Calculated properties

lithium aluminum bromide (space group I4̄)
functional: r²SCAN+rVV10
average QTAIM atomic volume of Li: 3.9 Å^3
average QTAIM atomic volume of Al: 5.3 Å^3
average QTAIM atomic volume of Br: 42.2 Å^3

Ta₄AlC₂ (space group Cmcm)
functional: r²SCAN
perceptual lightness L*: 77
color coordinate a*: 0.00
b* value: 4
chroma in the CIE L*a*b* colour space: 4

FeNiPtCu (space group I4̄m2)
functional: r²SCAN
Cu 3d orbital occupancy per atom: 9.7
occupied Cu 3d band centre relative to E_F: -2.89 eV

Ta₄MnRu₃ (space group Pmmm)
functional: r²SCAN
V/N: 15.4 A^3/atom

Sr₂Pd₃Sb₂As (space group Immm)
functional: r²SCAN
density of states at the Fermi level with spin-orbit coupling: 0.29 per eV per atom

Ca₂MgSbO₆ (space group P2₁/c)
functional: r²SCAN
net magnetization: 0.10 μ_B/atom

KCu₂NbSe₄ (space group Ama2)
functional: r²SCAN+rVV10
conduction-band effective mass along a: 0.98 m_0
m_e* along c: 1.9 m_0
electron effective mass m_e* along the b direction: 18 m_0

MgPt₂Au (space group P4/mmm)
functional: r²SCAN
mean interband ε″ (800–2500 nm): 31

NaAgCu₂Cl₄ (space group I4̄2m)
functional: r²SCAN shifted to the HSE06 gap
zero-frequency electronic refractive index: 1.82
ε_∞: 3.33
index of refraction at 589 nm: 1.89
Δn (long-wavelength limit): 0.001
birefringence (λ = 589 nm): 0.000
lowest photon energy with direct absorption coefficient α_dir ≥ 1 μm⁻¹: 2.63 eV

CaLaON (space group R3m)
functional: r²SCAN
convex hull distance ΔE_hull: 71 meV/atom
cohesion energy: 5.72 eV atom⁻¹
crystal density: 5.24 g/cm3

LaInS₂ (space group P6₃/mmc)
functional: r²SCAN+rVV10 shifted to the HSE06 gap
calculated excess of the optical onset over the energy gap: 0.70 eV
lowest photon energy with direct absorption coefficient α_dir ≥ 10 μm⁻¹: 2.95 eV
absorption coefficient at 589 nm from direct transitions: 0.00 per μm
ideal PCE at 0.5 μm absorber thickness (direct transitions only): 6.8 %

HfCo2Al5 (space group I4/mmm)
functional: r²SCAN
d ln μ/d ln V of the magnetic moment μ: 7.30
bulk modulus under hydrostatic loading: 137 GPa

Tl₂InPuBr₈ (space group P2/m)
functional: r²SCAN+rVV10 shifted to the HSE06 gap
lowest photon energy with direct absorption coefficient α_dir ≥ 1 μm⁻¹: 3.76 eV
calculated excess of the optical onset over the energy gap: 1.16 eV
lowest photon energy with direct absorption coefficient α_dir ≥ 10 μm⁻¹: 4.51 eV
absorption coefficient at 589 nm from direct transitions: 0.00 per μm
ideal PCE at 0.5 μm absorber thickness (direct transitions only): 1.0 %

ZrNiZn (space group P-62m)
functional: r²SCAN
average QTAIM atomic volume of Zr: 14.2 Å^3
average QTAIM atomic volume of Ni: 16.7 Å^3
average QTAIM atomic volume of Zn: 15.3 Å^3

Sr₂Ni₃N₂ (space group Cmce)
functional: r²SCAN
N_4d(E_F) of Sr in states/(eV·Sr atom): 0.18
N_3d(E_F) of Ni in states/(eV·Ni atom): 0.51
N_2p(E_F) of N in states/(eV·N atom): 0.28

Ta₃Ru₂Rh (space group P4/mmm)
functional: r²SCAN
density of states at the Fermi level with spin-orbit coupling: 0.62 per eV per atom
cohesive energy with SOC: 7.07 eV atom⁻¹

Ba₂SrYO₄ (space group P2/m)
functional: r²SCAN
plasma energy: 3.56 eV
√⟨v_F²⟩: 6.18 ×10⁵ m/s
ρ·λ: 24.7 ×10⁻¹⁶ Ω m²
ω_p,min: 2.61 eV
max. plasma freq.: 4.12 eV
ρ_0λ along the best axis: 19.1 ×10⁻¹⁶ Ω m²

LaSc(AsO₄)₂ (space group P3̄m1)
functional: r²SCAN
calculated derivative of the smallest direct gap with respect to ln V: -5.28 eV
bulk modulus under hydrostatic loading: 106 GPa

La₁₀Si₈N₃ (space group P6̄2m)
functional: r²SCAN
perceptual lightness L*: 71
color coordinate a*: 5
b* value: 0.00
chroma in the CIE L*a*b* colour space: 5

Y₂PdCu₃Ge₄ (space group P4̄m2)
functional: r²SCAN
perceptual lightness L*: 77
color coordinate a*: 2
b* value: 1
chroma in the CIE L*a*b* colour space: 2

CaLaFeCrO₆ (space group Pc)
functional: r²SCAN+U
elastic constant C44: 107 GPa
elastic constant C55: 97.7 GPa
elastic constant C66: 83.6 GPa
elastic constant C15: -1.0 GPa
elastic constant C25: 0.5 GPa
elastic constant C35: -1.8 GPa

CoC₄N₂H₄Cl₂ (space group Cmmm)
functional: r²SCAN+rVV10
average Bader charge of Co: 1.28 e
average Bader charge of C: 0.55 e
average Bader charge of N: -1.32 e
average Bader charge of H: 0.12 e
average Bader charge of Cl: -0.67 e

Y₃Rh₂Ir (space group P4/mmm)
functional: r²SCAN
spectral position of the reflectivity minimum: 480 nm
reflectance at the local minimum of the reflection spectrum: 31 %

Zn₂GeTe₄ (space group I4̄2m)
functional: r²SCAN shifted to the HSE06 gap+SOC
zero-frequency electronic refractive index: 3.06
ε_∞: 9.37
index of refraction at 589 nm: 3.48
Δn (long-wavelength limit): 0.012
birefringence (λ = 589 nm): 0.005
lowest photon energy with direct absorption coefficient α_dir ≥ 1 μm⁻¹: 1.41 eV

Pb₃(AsO₄)Br₃ (space group R3m)
functional: r²SCAN+rVV10
energy offset between the first and second valence bands: 0.00 eV

Rb2Nb3Br9 (space group C2/m)
functional: r²SCAN+rVV10
V/N: 30.0 A^3/atom

RbCdSb (space group P6₃/mmc)
functional: r²SCAN+rVV10
energy offset between the first and second valence bands: 0.00 eV

Ba₃Cu₃Ga₈ (space group Immm)
functional: r²SCAN
N_5d(E_F) of Ba in states/(eV·Ba atom): 0.37
N_3d(E_F) of Cu in states/(eV·Cu atom): 0.056
N_4s(E_F) of Ga in states/(eV·Ga atom): 0.033
N_4p(E_F) of Ga in states/(eV·Ga atom): 0.22

(NH₄)₂CuCl₄·2H₂O (space group P4₂/mnm)
functional: r²SCAN+rVV10 shifted to the HSE06 gap
zero-frequency electronic refractive index: 1.68
ε_∞: 2.81
index of refraction at 589 nm: 1.71
Δn (long-wavelength limit): 0.014
birefringence (λ = 589 nm): 0.013
ν_d: 26
measured: refractive index 1.64 (powder, at 589 nm, along c, grain immersion in white light)

BaMgAl (space group Pnma)
functional: r²SCAN
nearest-neighbour bond length d(Mg–Al): 2.97 Å
nearest-neighbour bond length d(Ba–Mg): 3.54 Å

Na₃ZnB₅O₁₀ (space group P2₁/c)
functional: r²SCAN
V/N: 11.2 A^3/atom

FeAu₂ (space group I4/mmm)
functional: HSE
calculated band gap: 0.00 eV